Calculated properties

Formula; Space group; Case; experiment; Method; Remark; Result
ordered AlSb0.25As0.75; #215; +0.75% isotropic strain within the (001) plane; -; MACE-MPA-0+D3(BJ) (machine-learned potential); -; lowest optical phonon at the zone centre (negative if imaginary) 84.51 cm⁻¹
Ti2TaNbN4; P2/m; +2.4% shear strain between [001] and [010]; -; DFT (PBE); -; "mean distance to the nearest neighbour 2.136 Å; shortest distance from Ti to its first shell of neighbours 2.111 Å; longest distance from Ti to its first shell of neighbours 2.162 Å"
Sn2GeSiO8; #12; -; -; SevenNet-0 (machine-learned potential); -; volume 10.7 Å³ per atom
Zr2GeSiO8; #82; [100] axis strained uniaxially by -2%; -; DFT-LDA; -; "hole mass (harmonic mean over directions) 1.348 m_e; energy relative to the unstrained cell 3.956 meV/atom; uniaxial stress, positive in tension -6.083 GPa"
MgCu3O4; P3m1; -; -; DFT-LDA; -; density of states within about 0.2 eV of the Fermi level 0.895 states/eV per atom
CuNi4GaSe8; F-43m; -1.5% biaxial strain in the (110) plane; -; r2SCAN meta-GGA; -; density of states within about 0.4 eV of the Fermi level 0.569 states/eV per atom
SrCaPI; #25; -; -; DFT (PBE); -; calculated band gap 0.76 eV
chalcopyrite CuInSe2; #122; -; a = 5.78 Å (experimental value quoted from Parkes et al.), density = 5.77 g/cm³ (chalcopyrite); r2SCAN meta-GGA; -; "lattice constant a 5.804 Å; lattice constant c 11.67 Å; density 5.681 g/cm³; mean distance to the nearest neighbour 2.472 Å"
rutile WO2; -; -1.2% isotropic strain within the (001) plane; -; DFT (PBEsol); -; strain normal to the (001) plane 0.847 %
HfVN2; #187; -; -; LAK; doubtful: it includes the strain energy of another functional's geometry; energy of formation -1.30 eV per atom
HfMoSe10; -; atomically thin sheet; -; DFT-LDA; doubtful; work function 4.69 eV
ordered NiSi0.25Ge0.75; #11; -; -; DFT-LDA; -; "shortest distance from Ni to its first shell of neighbours 2.254 Å; longest distance from Ni to its first shell of neighbours 2.765 Å"
Ge2N2O; #36; +2.4% isotropic strain within the (100) plane; unstrained Ge2N2O (Cmc21): volume = 13.68 Å³/atom (diffraction); DFT (PBE); -; volume 14.9 Å³ per atom
cubic BAs; -; (001) biaxial strain, ε_∥ = -2.4%, ε_⊥ = 0; unstrained BAs (cubic (zinc blende), F-43m): band gap = 1.82 eV (single crystal, 300 K, UV-visible absorption); HSE06@PBE; -; calculated band gap 1.62 eV
RbCuScN2; #115; [100] axis strained uniaxially by +2%; -; DFT (PBE); -; volume 19.3 Å³ per atom
LaScAlN3; #107; -; -; PET-OMat-S (machine-learned potential); -; volume 13.4 Å³ per atom
ordered CaSe0.5Te0.5; #187; -; -; DFT (PBEsol); -; energy of formation -1.78 eV per atom
InScZnO4; #160; uniaxial [11-20] strain of +2%, laterally clamped; -; DFT (PBEsol); -; calculated smallest direct gap 1.738 eV
ST12 Ge; -; -; volume = 20.45 Å³/atom (diffraction); GFN1-xTB (tight binding); -; volume 22.4 Å³ per atom
In3GaAl2Sb6; #8; -; -; SevenNet-l3i5+D3(BJ) (machine-learned potential); -; lowest optical phonon at the zone centre (negative if imaginary) 28.84 cm⁻¹
FeCo2Sn3; #65; -; -; DFT (PBE); -; "density of states within about 0.2 eV of the Fermi level 0.848 states/eV per atom; spin polarisation near the Fermi level -23.16 %; largest spin moment on one atom 2.379 μB"
VMn2Tl; #225; -; -; BLYP; doubtful; calculated band gap 0.00 eV
Cd3Hg3Se2Te4; P3m1; -; -; Stillinger-Weber (force field); -; "elastic constant C44 17.16 GPa; Poisson's ratio (Hill average) 0.316; longitudinal speed of sound in a polycrystal 3.189 km/s; transverse speed of sound in a polycrystal 1.655 km/s; elastic Debye temperature 174.2 K"
SnSi5C6; #6; -; -; PET-MAD-S 1.6 (machine-learned potential); -; lowest optical phonon at the zone centre (negative if imaginary) 138.8 cm⁻¹